Calculated properties

compound & space group & case & functional & remark & result & observed \\
\hline
Ni3Mn2 & No. 166 & -2.4% (10-10) biaxial strain & r2SCAN meta-GGA & - & spin polarisation in the vicinity of the Fermi level -38.11 % & - \\
Nb3Pt2 & P63/mmc & on the lattice of Mo3Pt2 & r2SCAN meta-GGA & - & DOS near EF (about ±0.2 eV) 0.731 states/eV per atom & - \\
Sn3Al3Cu4 & No. 156 & - & LAK & doubtful: it includes the strain energy of another functional's geometry & heat of formation 0.1 eV/atom & - \\
PdMnP & No. 59 & magnetic configuration: parallel & r2SCAN meta-GGA & - & magnetization M 0.6 μB/atom & - \\
Pb5S2SeTe2 & I4mm & - & HSEsol & - & theoretical energy gap 0.9 eV & - \\
Ir2Cu2Ag2Ni & No. 1 & Cm site ordering, fraction of unlike pairs = 46% & r2SCAN+rVV10 & doubtful: it includes the strain energy of another functional's geometry & E − E(Cm order, 82% unlike pairs) -95.55 meV per atom & - \\
Zn4Cd2S2TeSe3 & No. 8 & uniaxially strained by +2% along [001], zero transverse strain & r2SCAN meta-GGA & - & directionally averaged hole effective mass (harmonic mean) 0.297 mₑ; elastic strain energy 2.640 meV per atom; uniaxial normal stress (compression negative) 1.900 GPa & - \\
monoclinic TaInO4 & - & -0.5% (001) biaxial strain & PET-OMat-S (machine-learned potential) & - & elastic strain energy 0.510 meV per atom; direction-averaged in-plane stress σip (positive for tension) -1.314 GPa & - \\
Nb3Ru4Cu & I4/mmm & - & HSE06 hybrid DFT & - & DOS near EF (about ±0.2 eV) 0.194 states/eV per atom & - \\
epsilon-Fe3N & - & udud magnetic order & WC & - & magnetization M 0.0 μB/atom & Fe3N (P6322): net moment = 1.5 μB/atom \\
tetragonal ErPO4 & - & - & DFT (PBEsol) & - & largest atomic spin magnetic moment 2.872 Bohr magnetons & - \\
SnCaTe2 & No. 123 & - & HSE06 hybrid DFT & - & incompressibility 42 GPa & - \\
Cu2SrO2 & No. 141 & [110] axis strained uniaxially by +0.75% & DFT (PBEsol) & - & cell volume per atom 14 Å3/atom & - \\
SnSiFe6Ge4 & P6/mmm & - & DFT (PBEsol) & - & density ρ 7.548 g/cc; average nearest-neighbor distance 2.450 angstrom; cell length a 4.986 angstrom; lattice constant c 7.891 angstrom; mean bond length between the Fe site and its 10 nearest neighbours 2.473 angstrom & - \\
Zn3Ta & No. 139 & - & r2SCAN meta-GGA & - & DOS near EF (about ±0.2 eV) 0.624 states/eV per atom; modulus of rigidity (Hill average) 58.64 GPa; Hill-averaged Young's modulus 154.1 GPa; elastic stiffness c11 216.2 GPa; elastic stiffness c12 90.71 GPa; elastic stiffness c13 113.5 GPa & - \\
Sn2RhNiLa & No. 129 & -4.5% (001) biaxial strain & DFT (PBEsol) & - & elastic strain energy 40.11 meV per atom; direction-averaged in-plane stress σip (positive for tension) -6.690 GPa & - \\
TlSb2Se & P-1 & - & DFT-LDA & doubtful: it includes the strain energy of another functional's geometry & heat of formation 0.0 eV/atom & - \\
CoAg6Cu5 & Immm & - & DFT (PBEsol) & - & DOS near EF (about ±0.4 eV) 0.514 states/eV per atom; spin polarisation in the vicinity of the Fermi level -44.95 %; largest atomic spin magnetic moment 1.626 Bohr magnetons & - \\
InAuCu2 & No. 123 & - & rSCAN & - & DOS near EF (about ±0.2 eV) 0.269 states/eV per atom; average Fermi velocity 11.91 10⁵ m/s & - \\
Ta8Nb & No. 139 & - & PET-OMat-S (machine-learned potential) & - & cell volume per atom 18 Å3/atom & - \\
CdPb5Se3Te3 & No. 156 & - & HSE06 hybrid DFT & doubtful & electron effective mass m* 0.18 mₑ & - \\
Mn4C2PSe & No. 187 & - & DFT (PBEsol) & - & transverse elastic wave velocity in the polycrystal 2.763 km s⁻¹; ΘD (elastic) 423.0 K & - \\
TaRh & P21/m & - & r2SCAN meta-GGA & - & DOS near EF (about ±0.2 eV) 0.619 states/eV per atom; average Fermi velocity 4.954 10⁵ m/s; E − E(Pmma) -5.29 meV per atom & - \\
Co2C & No. 58 & [100] axis strained uniaxially by -0.75% & r2SCAN-L & doubtful: the average over energy may be far from the value at the Fermi level itself, and can even change the other way & DOS near EF (about ±0.2 eV) 0.927 states/eV per atom & - \\
FeCuGa2 & P4/mmm & +2.4% uniaxial strain along [001] & DFT (PBEsol) & - & cell length a 3.900 angstrom; lattice constant c 3.287 angstrom; density ρ 8.594 g/cc; average nearest-neighbor distance 2.551 angstrom; distance from iron to the closest atom in its first coordination shell 2.551 angstrom; longest center-to-vertex distance in the Fe coordination polyhedron 2.758 angstrom & - \\
chalcopyrite-type SnZnSb2 & - & - & r2SCAN meta-GGA & - & heat of formation -0.1 eV/atom & - \\
NiCu2O2 & No. 15 & up-up-down-down magnetic structure & PBEsol+SOC & - & magnetization M 0.0 μB/atom & - \\
Lu2Ge2O7 & No. 96 & - & MACE-MPA-0 (machine-learned potential) & - & cell volume per atom 13 Å3/atom & volume = 12.57 Å³/atom (diffraction) \\
B2 SrO & - & at 10 GPa & HSE06 hybrid DFT & - & electron effective mass m* 0.47 mₑ & SrO (Fm-3m) at ambient pressure: electron mass = 0.77 m_e (polaron, Hall mobility) \\
Ta4V3 & No. 148 & - & r2SCAN meta-GGA & - & DOS near EF (about ±0.4 eV) 1.488 states/eV per atom & - \\
CrCdF6 & No. 148 & - & r2SCAN+rVV10 & - & largest atomic spin magnetic moment 1.723 Bohr magnetons & - \\
Mo2CaO4 & No. 141 & - & DFT (PBEsol) & - & magnetization M 0.0 μB/atom & - \\